{"formula": "SrSnO3", "sg": "C2221", "case": "neutral O vacancy (site 3 of 4), 40-atom cell", "xc": "DFT-r2SCAN", "avg. 1NN radial relaxation around the defect (+ outward, − inward) [Å]": -0.186, "maximum host-atom displacement [Å]": 1.086}
{"formula": "RhSn₂", "sg": "I4/mcm", "case": "(101) facet, slab thickness = 4.2 Å", "lab value": "bulk RhSn2 (C16, I4/mcm): band gap = 0 eV (a metal, no gap)", "xc": "PBEsol+DMFT", "calculated bandgap [eV]": 0.0}
{"formula": "orthorhombic V₂O₅", "sg": "Pmmn", "case": "point defect Au_V, 1 out of 8", "lab value": "undoped V2O5 (Pmmn): band gap = 2.3 eV", "xc": "DFT-HSE06", "remark": "doubtful", "calculated width of the largest electronic gap close to EF [eV]": 0.972}
{"formula": "Y₂Al", "sg": "Pnma", "case": "(001) facet, slab thickness = 18.7 Å", "xc": "DFT-PBEsol", "DOS near EF (about ±0.2 eV) [states/eV per atom]": 1.029}
{"formula": "Ni₂Al₃", "sg": "I4/mmm", "xc": "HISS", "atomic volume [Å³ per atom]": 12}
{"formula": "Ti₅Ta₅Si₆", "sg": "Amm2", "case": "neutral point defect Ti_Ta (next to 5 Si, 6 Ta and 4 Ti), 32-atom simulation cell, with respect to the elemental phases", "xc": "DFT-r2SCAN", "energy of formation [eV]": -0.2}
{"formula": "Sr₂MgAg", "sg": "Fm-3m", "case": "point defect Pb_Mg, 1 out of 8", "xc": "DFT-HSE06", "DOS near EF (about ±0.4 eV) [states/eV per atom]": 0.684}
{"formula": "Ta₃Nb₄Rh", "sg": "P4/mmm", "xc": "DFT-r2SCAN", "DOS near EF (about ±0.2 eV) [states/eV per atom]": 0.945}
{"formula": "Cu4Zn5", "sg": "I4/mmm", "case": "(100) surface, 7.9 Å film", "xc": "AM05", "remark": "doubtful", "DOS near EF (about ±0.2 eV) [states/eV per atom]": 0.244}
{"formula": "1T-HfSe₂", "case": "point defect Te_Hf, Te doping level: 11.1%", "xc": "r2SCAN+rVV10", "lattice parameter a [Å]": 3.781, "unit-cell parameter c [Å]": 6.195, "average nearest-neighbor distance at the 6-coordinate dopant site [Å]": 2.758, "per-atom volume change ΔV/V0 [%]": 1.366}
{"formula": "ZrReSe₄", "sg": "P-1", "case": "neutral point defect v_Re, periodic cell with 36 atoms", "xc": "HSE06+D3(BJ)", "DOS near EF (about ±0.4 eV) [states/eV per atom]": 0.295}
{"formula": "Cu₃NiTe₄", "sg": "P-43m", "case": "point defect I_Te, 1 out of 16", "xc": "DFT-PBEsol", "DOS near EF (about ±0.4 eV) [states/eV per atom]": 0.698}
{"formula": "MnAl", "sg": "P4/mmm", "lab value": "MnAl (τ, P4/mmm): ordered moment = 1.94 μB (for Mn)", "xc": "DFT-r2SCAN", "DOS near EF (about ±0.4 eV) [states/eV per atom]": 0.484, "spin polarization P close to the Fermi level [%]": -44.30, "largest atomic spin magnetic moment [Bohr magnetons]": 2.553}
{"formula": "Ta₂NbP", "case": "slab cut parallel to the (010) plane, ≈14-Å-thick layer, indices in the ordered crystal's lattice basis", "xc": "DFT-PBEsol", "DOS near EF (about ±0.2 eV) [states/eV per atom]": 0.697}
{"formula": "MnCoGe", "sg": "P6₃/mmc", "lab value": "ordered moment = 2.4 μB (hexagonal Ni2In-type, for Mn, NMR)", "xc": "DFT-r2SCAN", "total spin magnetic moment of the cell [Bohr magnetons]": 48.01, "largest atomic spin magnetic moment [Bohr magnetons]": 3.377}
{"formula": "La2NiAu2", "sg": "C2/m", "xc": "r2SCAN+rVV10", "DOS near EF (about ±0.2 eV) [states/eV per atom]": 0.558}
{"formula": "Ga₄N₃As", "sg": "Pmn2₁", "xc": "HSEsol", "remark": "doubtful", "DOS near EF (about ±0.4 eV) [states/eV per atom]": 0.061}
{"formula": "Zr₂WMoC₄", "sg": "P2/m", "xc": "DFT-r2SCAN", "lattice parameter a [Å]": 5.521, "unit-cell edge length b [Å]": 3.187, "unit-cell parameter c [Å]": 5.541}
{"formula": "Sc₄Ir₃", "sg": "R-3m", "case": "(0001) facet, slab thickness = 21.9 Å", "xc": "PET-OMat-S (machine-learned potential)", "E_surf [J/m^2]": 1.0}
{"formula": "AgCl₄", "sg": "C2/m", "xc": "r2SCAN+D3(BJ)", "remark": "doubtful: two programs disagree under rev-vdW-DF2", "unit-cell edge length b [Å]": 13.01}
{"formula": "chalcopyrite CuAlTe₂", "case": "point defect Re_Al, 1 out of 8", "xc": "DFT-PBEsol", "ΔE_sub [eV]": 3.9}
{"formula": "PuZn₂", "sg": "Fd-3m", "xc": "TM", "calculated bandgap [eV]": 0.0}
{"formula": "Sc₃Sb₂Te", "case": "slab cut parallel to the (010) plane, ~12 Å thick ({110} of the parent cubic lattice)", "xc": "DFT-PBEsol", "DOS near EF (about ±0.2 eV) [states/eV per atom]": 0.666}
{"formula": "GeP", "case": "point defect Si_P in a sheet, 1 out of 24", "xc": "DFT-HSE06", "remark": "doubtful: a missing or small moment may come from starting with too little spin, or none", "E_vac − EF [eV]": 5.6}